{"formula": "ClGaS", "sg": "P2_13", "xc": "r2SCAN", "mean atomic volume [Å³/atom]": 25.5}
{"formula": "AlCuGeSe4", "sg": "I-4", "xc": "r2SCAN", "mean atomic volume [Å³/atom]": 23.4}
{"formula": "Ca7IrZnZr", "sg": "Cmcm", "xc": "r2SCAN", "mean atomic volume [Å³/atom]": 34.5}
{"formula": "Li3P", "sg": "Pm-3n", "xc": "r²SCAN+rVV10", "mean atomic volume [Å³/atom]": 13.3, "experimental value": "Li3P (P63/mmc): volume 14.63 Å³/atom (167 K, diffraction)"}
{"formula": "Hg2PoTe", "sg": "Cmmm", "xc": "r²SCAN+rVV10", "mean atomic volume [Å³/atom]": 38.4}
{"formula": "Cs2IRbS4SiSr", "sg": "P2_1/c", "xc": "r2SCAN", "mean atomic volume [Å³/atom]": 34.3}
{"formula": "O19Ra4Re6", "sg": "I23", "xc": "r2SCAN", "mean atomic volume [Å³/atom]": 14.7}
{"formula": "DyN2Ta", "sg": "P6_3/mmc", "xc": "r2SCAN", "mean atomic volume [Å³/atom]": 12.0}
{"formula": "BaK2O8PdV2", "sg": "P-1", "xc": "r²SCAN+rVV10", "mean atomic volume [Å³/atom]": 15.5}
{"formula": "O6Pb2PoTi", "sg": "C2/m", "xc": "HSE06", "mean atomic volume [Å³/atom]": 14.0}
{"formula": "ilmenite-type MnO3Sn", "xc": "r²SCAN+U", "mean atomic volume [Å³/atom]": 12.1, "experimental value": "volume 12.02 Å³/atom (diffraction)"}
{"formula": "IrLaRu3Sn6Te6", "sg": "R3", "xc": "r2SCAN", "mean atomic volume [Å³/atom]": 24.6}